| crystal | space group | experiment | theory | remark | result |
|---|---|---|---|---|---|
| Cu1 O12 Pd7 | P2/m, #10 | - | r2SCAN | - | largest atomic moment 0.37 μB; magnetisation 0.03 T; size of the spin polarisation at Fermi level 6 % |
| I1 Ni1 Si1 Sm2 | P-6m2, #187 | - | r2SCAN | 4f moments left out; the magnetic order is undecided | largest atomic moment 0.13 μB; magnetisation 0.08 T; size of the spin polarisation at Fermi level 44 % |
| B2 zirconium cobalt | - | - | r2SCAN | - | largest atomic moment 1.50 μB; magnetisation 0.35 T; size of the spin polarisation at Fermi level 56 %; lead of parallel spins over the best other order 17 meV per magnetic atom |
| Mn1 Si3 Ta4 | I4/mcm, #140 | - | r2SCAN | - | largest atomic moment 2.81 μB; magnetisation 0.00 T; size of the spin polarisation at Fermi level 0.00 %; lead of parallel spins over the best other order -37 meV per magnetic atom |
| Al3 Cr4 O12 Ti1 | R3, #146 | - | r2SCAN | the magnetic order is undecided | largest atomic moment 2.40 μB |
| Fe2 Ni13 O16 | C2/m, #12 | - | HSE06 | - | largest atomic moment 3.96 μB; magnetisation 0.00 T; lead of parallel spins over the best other order -95 meV per magnetic atom |
| Ac1 In1 La4 Ni2 Pd2 | Pmmm, #47 | - | r2SCAN | the magnetic order is undecided | largest atomic moment 0.06 μB; magnetisation 0.01 T; size of the spin polarisation at Fermi level 7 % |
| MgNiGeO4 | Imma | - | r2SCAN | - | largest atomic moment 1.64 μB; magnetisation 0.00 T; lead of parallel spins over the best other order -12 meV per magnetic atom |
| Cu4 In3 Ni1 Te8 | P-4, #81 | - | r2SCAN | - | largest atomic moment 1.05 μB; magnetisation 0.00 T; size of the spin polarisation at Fermi level 0.00 %; lead of parallel spins over the best other order -12 meV per magnetic atom |
| GdZn3N16H32SeCl7 | Pm | - | r2SCAN+rVV10 | the magnetic order is undecided | largest atomic moment 6.93 μB; magnetisation 0.14 T; lead of parallel spins over the best other order 0.0 meV per magnetic atom |
| Ca1 Pt30 Rh6 Y11 | P-3m1, #164 | - | r2SCAN | the magnetic order is undecided | largest atomic moment 0.18 μB; magnetisation 0.02 T; size of the spin polarisation at Fermi level 7 %; lead of parallel spins over the best other order 0.0 meV per magnetic atom |
| Br1 Cl1 Ti1 | R3m, #160 | - | HSE06+D3 | the magnetic order is undecided | largest atomic moment 1.50 μB; magnetisation 0.00 T; lead of parallel spins over the best other order -44.6 meV per magnetic atom |
| Cr4 La3 N20 Th1 Y8 | P422, #89 | - | r2SCAN | - | largest atomic moment 0.18 μB; magnetisation 0.02 T; size of the spin polarisation at Fermi level 95 %; lead of parallel spins over the best other order 4 meV per magnetic atom |
| Mn2Co5Ir13 | P4/mmm | - | r2SCAN | - | largest atomic moment 3.40 μB; magnetisation 0.00 T; size of the spin polarisation at Fermi level 0.00 %; lead of parallel spins over the best other order -54 meV per magnetic atom |
| Ca1 Co1 Si1 | P4/nmm, #129 | - | r2SCAN | - | largest atomic moment 0.88 μB; magnetisation 0.00 T; size of the spin polarisation at Fermi level 0.00 %; lead of parallel spins over the best other order -26 meV per magnetic atom |
| N3 Ta1 U1 | Pnma, #62 | - | r2SCAN | - | largest atomic moment 1.54 μB; magnetisation 0.36 T; lead of parallel spins over the best other order 10 meV per magnetic atom |
| tetragonal lithium manganese(III) oxide | I4_1/amd, #141 | LiMnO2 (Pmmn): ordered moment 3.69 μB (for Mn, 11 K, neutron powder diffraction) | r2SCAN+U | - | largest atomic moment 3.30 μB; magnetisation 0.00 T; lead of parallel spins over the best other order -57 meV per magnetic atom |
| Ag2 Ir1 Ti2 | I4/mmm, #139 | - | r2SCAN | - | largest atomic moment 0.59 μB; magnetisation 0.00 T; size of the spin polarisation at Fermi level 0.00 %; lead of parallel spins over the best other order -20 meV per magnetic atom |
| O6 Ta1 Ti2 | C2/m, #12 | - | r2SCAN+U | - | largest atomic moment 0.34 μB; magnetisation 0.00 T; lead of parallel spins over the best other order -2 meV per magnetic atom |
| CaV2O4 | Fddd | CaV2O4 (monoclinic distorted CaFe2O4-type, P21/c): ordered moment 1.01 μB (single crystal, for V, 6 K, single-crystal neutron diffraction) | r2SCAN+U | - | largest atomic moment 1.55 μB; magnetisation 0.00 T; lead of parallel spins over the best other order -2 meV per magnetic atom |
| Te2 Ti1 Tl1 | P6_3/mmc, #194 | - | r2SCAN | the magnetic order is undecided | largest atomic moment 0.95 μB; magnetisation 0.10 T; size of the spin polarisation at Fermi level 99 %; lead of parallel spins over the best other order 5 meV per magnetic atom |
| B1 F5 Ni1 | C2/c, #15 | - | r2SCAN+U+rVV10 | - | largest atomic moment 1.73 μB; magnetisation 0.00 T; lead of parallel spins over the best other order -6 meV per magnetic atom |
| Ba1 N6 W3 | P6_3/mcm, #193 | - | r2SCAN+rVV10 | the magnetic order is undecided | largest atomic moment 0.16 μB; magnetisation 0.18 T; size of the spin polarisation at Fermi level 57 %; lead of parallel spins over the best other order 1 meV per magnetic atom |
| Cl3 Nb1 Ti2 | C2/m, #12 | - | r2SCAN+D4 | - | largest atomic moment 0.60 μB; magnetisation 0.00 T; size of the spin polarisation at Fermi level 0.00 %; lead of parallel spins over the best other order -15 meV per magnetic atom |